DFT results

| Compound | Symmetry | Case | lab value | Functional | Remark | Result |
|---|---|---|---|---|---|---|
| trigonal Ga₄Al₂As₃Bi₃ | P3m1 | - | - | r2SCAN | - | bulk modulus 54 GPa |
| tetragonal LiNa₂AsSe₄ | I-4 | - | - | WC | - | CBM effective mass 1.01 m₀ |
| orthorhombic Al₄Cu₂WNb | C222 | P-4m2 ordered phase | - | HSE06 | - | electronic DOS in a window of about ±0.4 eV centered on the Fermi energy 0.444 states/eV per atom |
| orthorhombic ZrTe₃ | Cmcm | pressurized to 4.5 GPa | - | rev-vdW-DF2 | - | electronic DOS in a window of about ±0.2 eV centered on the Fermi energy 0.307 states/eV per atom |
| Zr4RuAu | P4/mmm | - | - | RPA@r²SCAN | - | formation energy per atom -0.42 eV atom⁻¹ |
| SnAs4Se7 | P-3m1 | - | - | r²SCAN+rVV10 | - | a-axis length 3.840 Å; c-axis lattice parameter 22.16 Å; ρ 5.699 g cm⁻³; average nearest-neighbor distance 2.704 Å |
| hexagonal GaFeLa₃S₇ | P6₃ | ferromagnetic | GaFeLa3S7 (P63): a = 10.18, c = 6.022 Å (173 K, X-ray diffraction) | PBEsol | doubtful: the run may have ended in a false, metastable or unconverged electronic or spin state | a-axis length 9.739 Å; c-axis lattice parameter 6.237 Å; ρ 4.970 g cm⁻³; average nearest-neighbor distance 2.424 Å |
| orthorhombic SnMgO₂ | Imma | - | - | HSEsol | - | computed band-gap energy 2.38 eV |
| Sr5Ga5Sn | P-6m2 | - | - | MS-PBEl | - | electronic DOS in a window of about ±0.4 eV centered on the Fermi energy 0.353 states/eV per atom |
| In5Al3P4Sb4 | R3m | - | - | LDA | doubtful: it includes the strain energy of another functional's geometry | formation energy per atom -0.18 eV atom⁻¹ |
| cubic AlFeRuZr | F-43m | - | - | r2SCAN | - | formation energy per atom -0.42 eV atom⁻¹ |
| orthorhombic Sn₅Zn₃ | Pmmm | - | - | PBEsol | - | mean atomic volume 22.4 Å^3/atom |